BaLaTi₂O₆ [P4/mmm], at 10 GPa | v2-sregTM | calculated energy band gap 0.00 eV
C₄H₈N₂S₃ [P2₁], at 3 GPa | GW (G0W0 from r2SCAN) | calculated energy band gap 3.13 eV
1T-SiTe2 [P-3m1], +2.4% uniaxial strain along [1-100], other dimensions held | HISS | calculated energy band gap 0.00 eV
RbGeCl₃ [Cmcm] | HSE06 hybrid DFT | calculated energy band gap 3.29 eV; vs expt.: RbGeCl3 (P21/m): optical gap = 3.9 eV (powder, UV-visible absorption edge)
PbGe₃SSe₃ [Cm] | r2SCAN meta-GGA | calculated energy band gap 0.59 eV
CrMoP₈ [C2] | DFT-LDA | calculated energy band gap 0.00 eV
Rb₃KCd₂Pb₂ [Pm] | HSE06 hybrid DFT | calculated energy band gap 0.43 eV
Hg₂Be₃Se₃Te₂ [Cm], +1% uniaxial strain along [010] | GW (G0W0 from r2SCAN) | calculated energy band gap 1.54 eV
Pb₂MgSe₃ [Immm] | HSE06 hybrid DFT | calculated energy band gap 1.06 eV
Y4Au4SiGe3 [Cm], -1.2% biaxial strain in the (010) plane | HISS | calculated energy band gap 0.00 eV
MgC12, sheet | r2SCAN+rVV10 | calculated energy band gap 0.00 eV
Ag3Cu3Sn2 [Pmmm] | rev-vdW-DF2 | calculated energy band gap 0.00 eV
Ti₄S₂Te₃Se₃ [Pm] | HISS | calculated energy band gap 0.77 eV
NiFe₂Se₄ [C2/m], -0.75% biaxial strain in the (001) plane | DFT-LDA | calculated energy band gap 0.00 eV
Y₃LuC₃ [Cc], on the lattice of LuSc3C3 | r2SCAN+SOC | calculated energy band gap 0.00 eV
ScNbO₄ [Cmmm], +1.6% uniaxial strain along [100], other dimensions held | GW (G0W0 from r2SCAN) | calculated energy band gap 3.55 eV; vs expt.: unstrained ScNbO4 (monoclinic wolframite-type, P2/c): band gap = 4.8 eV (powder, UV-vis diffuse reflectance)